Relaxed structures from a DFT study of Ir on In's site in InSb (F-43m)

They can include metastable forms and reference structures, such as a clean host or a free molecule. Learned potentials proposed many of the starting structures, and made any amorphous part.

A periodic cell (In26IrSb27, charge +1, net moment 1 μB), relaxed in DD-RSH-CAM with forces of up to 0.10 eV/Å left:
54
Lattice="9.7811 0 -9.7811 0 9.7811 -9.7811 9.7811 9.7811 0" pbc="T T T"
Sb 18.063 18.106 -18.069
Sb 11.286 11.199 -18.044
Sb 14.671 14.673 -17.943
In 9.793 6.588 -16.315
In 13.054 9.794 -16.281
In 9.788 12.998 -16.306
In 13.044 16.296 -16.304
Sb 14.672 11.456 -14.671
Sb 11.412 14.672 -14.668
Sb 17.936 14.671 -14.676
Sb 14.672 17.923 -14.671
Sb 11.425 8.158 -14.648
Sb 8.161 11.406 -14.634
In 9.786 9.767 -13.009
In 13.033 13.056 -13.022
In 16.301 16.294 -13.037
Sb 11.403 4.849 -11.403
Sb 8.154 8.125 -11.402
Sb 14.658 8.157 -11.427
Sb 4.917 11.403 -11.398
Sb 11.408 11.417 -11.404
Sb 8.165 14.704 -11.402
Sb 14.673 14.67 -11.396
Sb 18.053 11.19 -11.3
Sb 11.268 18.103 -11.287
Ir 9.781 0.004 -9.782
In 9.779 6.492 -9.779
In 3.237 6.588 -9.764
In 16.324 6.582 -9.789
In 6.544 9.767 -9.773
In 13.019 9.764 -9.788
In 3.241 12.993 -9.775
In 16.325 12.991 -9.77
In 9.778 13.052 -9.783
Sb 8.162 4.848 -8.152
Sb 11.404 8.125 -8.16
Sb 8.153 11.418 -8.157
Sb 14.641 11.4 -8.161
Sb 11.394 14.7 -8.164
Sb 4.905 8.16 -8.134
In 6.531 0.058 -6.521
In 3.252 3.299 -6.535
In 6.524 6.497 -6.524
In 9.777 9.767 -6.549
In 6.53 13.057 -6.537
Sb 4.89 4.881 -4.89
Sb 8.139 8.156 -4.913
Sb 11.403 11.404 -4.927
In 3.255 0.057 -3.255
In 3.26 6.496 -3.252
In 6.508 9.788 -3.282
In 6.532 3.297 -3.241
In 9.779 6.58 -3.25
In 9.788 12.998 -3.249

A periodic cell (In26IrSb27), relaxed in DD-RSH-CAM:
54
Lattice="9.7811 0 -9.7811 0 9.7811 -9.7811 9.7811 9.7811 0" pbc="T T T"
In 13.008 12.963 -19.507
Sb 18.14 18.17 -18.15
Sb 14.683 14.692 -17.956
Sb 11.374 11.134 -17.95
In 9.773 6.618 -16.352
In 9.834 12.971 -16.324
In 16.313 13.072 -16.312
In 13.051 16.297 -16.297
Sb 8.162 11.413 -14.655
Sb 14.672 11.468 -14.671
Sb 11.397 14.692 -14.659
Sb 17.956 14.688 -14.678
Sb 14.672 17.956 -14.67
Sb 11.427 8.141 -14.648
In 9.787 9.771 -13.027
In 13.035 13.072 -13.026
In 16.294 16.295 -13.043
Sb 11.392 4.809 -11.39
Sb 8.157 8.13 -11.405
Sb 14.647 8.135 -11.428
Sb 17.969 11.09 -11.39
Sb 4.903 11.411 -11.395
Sb 11.406 11.421 -11.407
Sb 8.155 14.707 -11.412
Sb 14.666 14.687 -11.377
Sb 11.187 18.168 -11.21
Ir 9.787 0.182 -9.776
In 9.78 6.482 -9.78
In 3.201 6.621 -9.78
In 16.357 6.614 -9.773
In 6.536 9.771 -9.774
In 13.026 9.766 -9.789
In 16.348 12.948 -9.822
In 9.779 13.064 -9.783
Sb 8.171 4.809 -8.168
Sb 11.403 8.128 -8.157
Sb 8.155 11.421 -8.154
Sb 14.653 11.406 -8.164
Sb 11.404 14.704 -8.153
Sb 4.912 8.143 -8.133
In 6.569 0.039 -6.564
In 3.254 3.285 -6.529
In 6.543 6.47 -6.547
In 3.326 9.769 -6.451
In 9.773 9.767 -6.533
Sb 4.89 4.885 -4.889
Sb 8.135 8.132 -4.915
Sb 11.4 11.409 -4.91
In 6.447 9.754 -3.338
In 3.214 0.04 -3.213
In 6.529 3.282 -3.248
In 3.234 6.47 -3.235
In 9.798 6.609 -3.214
In 9.739 12.956 -3.224

A periodic cell (In26IrSb27, charge -1, net moment 1 μB), relaxed in DD-RSH-CAM:
54
Lattice="9.7811 0 -9.7811 0 9.7811 -9.7811 9.7811 9.7811 0" pbc="T T T"
In 12.997 12.983 -19.479
In 16.358 16.358 -19.533
Sb 18.164 18.083 -18.161
Sb 11.324 11.209 -17.985
Sb 14.674 14.692 -17.94
In 6.613 9.785 -16.385
In 13.047 9.804 -16.283
In 9.85 12.996 -16.32
In 16.291 13.06 -16.293
In 13.059 16.313 -16.283
In 19.536 16.358 -16.348
Sb 11.422 8.131 -14.668
Sb 8.167 11.41 -14.671
Sb 14.668 11.421 -14.669
Sb 11.409 14.693 -14.659
Sb 17.934 14.691 -14.671
Sb 14.667 17.996 -14.666
In 16.288 9.802 -13.054
In 13.021 6.489 -13.015
In 9.792 9.766 -13.038
In 6.515 13.029 -13.031
In 19.487 12.983 -13
In 13.05 13.06 -13.038
In 16.279 16.312 -13.049
In 9.806 16.352 -12.992
Sb 11.399 4.82 -11.399
Sb 8.155 8.135 -11.401
Sb 14.676 8.132 -11.422
Sb 4.873 11.406 -11.382
Sb 11.412 11.416 -11.409
Sb 8.141 14.678 -11.418
Sb 14.664 14.692 -11.387
Sb 18.017 11.177 -11.336
Sb 11.157 18.085 -11.186
Ir 9.787 0.124 -9.767
In 9.778 6.474 -9.778
In 6.518 9.765 -9.765
In 13.041 9.76 -9.79
In 16.345 12.973 -9.845
In 9.779 13.058 -9.777
In 12.972 16.367 -9.795
Sb 8.156 4.822 -8.155
Sb 11.4 8.133 -8.155
Sb 14.677 11.402 -8.168
Sb 4.881 8.137 -8.134
Sb 8.146 11.417 -8.145
Sb 11.416 14.675 -8.134
In 6.535 6.492 -6.538
In 9.765 9.762 -6.515
In 13.043 13.029 -6.515
Sb 4.889 4.879 -4.885
Sb 8.133 8.13 -4.885
Sb 11.386 11.409 -4.882
In 3.161 0.006 -3.164

A periodic cell (In26IrSb27, charge -2), relaxed in DD-RSH-CAM:
54
Lattice="9.7811 0 -9.7811 0 9.7811 -9.7811 9.7811 9.7811 0" pbc="T T T"
In 12.963 12.994 -19.484
Sb 18.203 17.997 -18.185
Sb 11.225 11.233 -18.092
Sb 14.654 14.676 -17.946
In 12.96 9.858 -16.372
In 9.856 13.007 -16.362
In 16.437 19.527 -16.443
In 16.258 13.033 -16.293
In 13.066 16.314 -16.285
Sb 11.415 8.129 -14.712
Sb 8.169 11.406 -14.709
Sb 14.652 11.361 -14.691
Sb 11.414 14.674 -14.689
Sb 17.891 14.69 -14.684
Sb 14.657 18.037 -14.685
In 9.791 9.758 -13.068
In 6.499 12.993 -13.054
In 13.06 13.032 -13.077
In 16.257 16.333 -13.074
In 13.04 6.539 -13.029
In 16.352 9.864 -13.006
In 19.468 13.041 -13.009
In 9.811 16.297 -13.004
In 12.886 19.528 -12.918
Sb 11.412 4.865 -11.423
Sb 8.146 8.143 -11.415
Sb 14.721 8.141 -11.42
Sb 4.839 11.398 -11.392
Sb 11.418 11.4 -11.426
Sb 8.129 14.635 -11.434
Sb 14.653 14.692 -11.429
Sb 18.072 11.267 -11.301
Sb 11.119 18.004 -11.174
In 16.349 13.024 -9.877
In 9.78 6.491 -9.782
In 6.49 9.758 -9.773
In 13.066 9.762 -9.798
Ir 19.527 9.826 -9.809
In 9.779 13.034 -9.783
In 12.959 16.322 -9.823
In 6.582 16.312 -9.745
Sb 8.139 4.864 -8.151
Sb 4.835 8.136 -8.152
Sb 11.408 8.148 -8.156
Sb 14.711 11.411 -8.185
Sb 8.133 11.399 -8.146
Sb 11.426 14.636 -8.131
In 9.741 16.303 -6.569
In 6.52 6.539 -6.535
In 9.764 9.762 -6.5
In 13.062 12.998 -6.508
Sb 4.89 4.887 -4.89
Sb 8.139 8.133 -4.858
Sb 11.375 11.42 -4.862

A periodic cell (In26IrSb27, charge -4), relaxed in DD-RSH-CAM:
54
Lattice="9.7811 0 -9.7811 0 9.7811 -9.7811 9.7811 9.7811 0" pbc="T T T"
In 12.945 12.939 -19.463
In 16.372 16.386 -19.421
Sb 11.169 11.175 -18.177
Sb 18.05 18.177 -18.054
Sb 14.649 14.641 -17.975
In 12.946 9.914 -16.4
In 9.878 12.93 -16.395
In 19.427 16.384 -16.381
In 16.261 13.064 -16.257
In 13.025 16.23 -16.316
In 16.302 19.486 -16.303
Sb 11.402 8.159 -14.734
Sb 8.124 11.435 -14.692
Sb 14.671 11.353 -14.673
Sb 11.364 14.639 -14.696
Sb 17.976 14.647 -14.651
Sb 14.677 17.839 -14.674
In 9.784 9.789 -13.079
In 13.081 13.061 -13.087
In 13.021 6.573 -13.025
In 19.459 12.926 -12.954
In 6.553 13.087 -13.001
In 16.324 16.237 -13.027
In 9.92 16.381 -12.966
In 13.052 19.48 -13.041
In 16.394 9.912 -12.94
Sb 11.42 4.847 -11.431
Sb 8.155 8.153 -11.405
Sb 14.726 8.155 -11.403
Sb 4.869 11.434 -11.428
Sb 11.417 11.43 -11.421
Sb 14.697 14.643 -11.379
Sb 8.164 14.77 -11.393
Sb 11.3 18.168 -11.297
Sb 18.166 11.177 -11.166
In 16.39 12.938 -9.873
In 12.979 16.38 -9.919
In 9.781 6.467 -9.78
In 6.489 9.791 -9.771
In 13.076 9.79 -9.783
In 9.785 13.091 -9.777
Ir 9.784 19.44 -9.788
Sb 11.407 8.148 -8.154
Sb 4.835 8.156 -8.156
Sb 11.406 14.77 -8.162
Sb 8.134 4.851 -8.132
Sb 8.147 11.431 -8.138
Sb 14.689 11.437 -8.125
In 6.538 6.574 -6.527
In 9.78 9.785 -6.48
In 13.01 13.085 -6.544
Sb 4.89 4.924 -4.885
Sb 11.438 11.429 -4.863
Sb 8.159 8.158 -4.824

A periodic cell (In26IrSb27, charge -3, net moment 1 μB), relaxed in DD-RSH-CAM:
54
Lattice="9.7811 0 -9.7811 0 9.7811 -9.7811 9.7811 9.7811 0" pbc="T T T"
In 12.964 12.968 -19.485
In 16.367 16.329 -19.481
Sb 18.147 18.063 -18.152
Sb 11.225 11.218 -18.121
Sb 14.649 14.655 -17.959
In 12.96 9.864 -16.383
In 9.864 12.965 -16.382
In 19.471 16.327 -16.372
In 16.397 19.478 -16.406
In 16.257 13.036 -16.285
In 13.053 16.279 -16.296
Sb 11.405 8.127 -14.729
Sb 8.147 11.405 -14.714
Sb 14.659 11.352 -14.686
Sb 11.393 14.65 -14.702
Sb 17.918 14.667 -14.674
Sb 14.667 17.964 -14.689
In 9.787 9.764 -13.081
In 13.065 13.039 -13.085
In 16.275 16.294 -13.062
In 13.033 6.546 -13.033
In 16.366 9.87 -12.987
In 6.519 13.016 -13.042
In 19.469 12.994 -12.999
In 9.86 16.319 -12.995
In 12.946 19.482 -12.969
Sb 11.416 4.854 -11.43
Sb 8.149 8.141 -11.417
Sb 14.725 8.135 -11.415
Sb 4.848 11.4 -11.419
Sb 11.417 11.402 -11.428
Sb 8.139 14.678 -11.427
Sb 14.674 14.661 -11.414
Sb 18.101 11.241 -11.269
Sb 11.2 18.052 -11.231
In 16.365 12.977 -9.885
In 12.969 16.328 -9.872
In 9.78 6.477 -9.786
In 6.485 9.763 -9.779
In 13.074 9.767 -9.796
In 9.78 13.049 -9.787
Sb 8.138 4.848 -8.152
Sb 4.835 8.129 -8.162
Sb 11.408 8.143 -8.159
Sb 14.711 11.407 -8.163
Sb 8.136 11.403 -8.149
Sb 11.418 14.678 -8.146
In 6.528 6.538 -6.54
In 9.77 9.765 -6.495
In 13.045 13.018 -6.531
Sb 4.889 4.892 -4.894
Sb 8.148 8.13 -4.851
Sb 11.405 11.413 -4.867
Ir 9.774 9.789 -0.034

A periodic cell (In26IrSb27, net moment 2 μB), relaxed in DD-RSH-CAM:
54
Lattice="9.7811 0 -9.7811 0 9.7811 -9.7811 9.7811 9.7811 0" pbc="T T T"
In 16.33 16.325 -19.55
Sb 11.24 11.263 -18.094
Sb 18.093 18.023 -18.08
Sb 14.664 14.668 -17.929
In 9.782 6.544 -16.317
In 12.994 9.837 -16.348
In 16.294 13.041 -16.296
In 13.052 16.308 -16.292
Sb 11.422 8.158 -14.684
Sb 8.169 11.41 -14.666
Sb 14.67 11.404 -14.673
Sb 11.415 14.669 -14.677
Sb 17.923 14.673 -14.67
Sb 14.668 17.969 -14.675
In 16.287 16.314 -13.053
In 9.767 3.252 -13.013
In 13.056 6.542 -13.044
In 9.791 9.767 -13.035
In 16.349 9.835 -12.996
In 13.047 13.04 -13.048
In 9.793 16.323 -13.018
Sb 11.42 4.889 -11.419
Sb 8.151 8.138 -11.411
Sb 14.692 8.159 -11.413
Sb 4.891 11.405 -11.392
Sb 11.415 11.41 -11.413
Sb 8.154 14.669 -11.408
Sb 14.673 14.672 -11.417
Sb 18.095 11.272 -11.259
Sb 11.255 18.025 -11.255
In 6.553 3.246 -9.797
In 13.005 3.239 -9.765
In 3.236 6.545 -9.779
In 9.78 6.504 -9.78
In 6.527 9.766 -9.771
In 13.037 9.765 -9.788
In 9.783 13.038 -9.779
Ir 9.773 19.526 -9.786
Sb 11.407 8.139 -8.152
Sb 14.673 11.405 -8.171
Sb 8.14 4.889 -8.143
Sb 4.875 8.159 -8.143
Sb 8.147 11.411 -8.147
Sb 11.412 14.664 -8.147
In 6.578 0.028 -6.57
In 9.797 3.245 -6.553
In 3.269 3.262 -6.518
In 6.515 6.543 -6.507
In 9.773 9.768 -6.524
Sb 4.892 4.888 -4.889
Sb 8.148 8.157 -4.872
Sb 11.393 11.411 -4.893
In 6.522 3.267 -3.255
In 3.206 0.028 -3.208
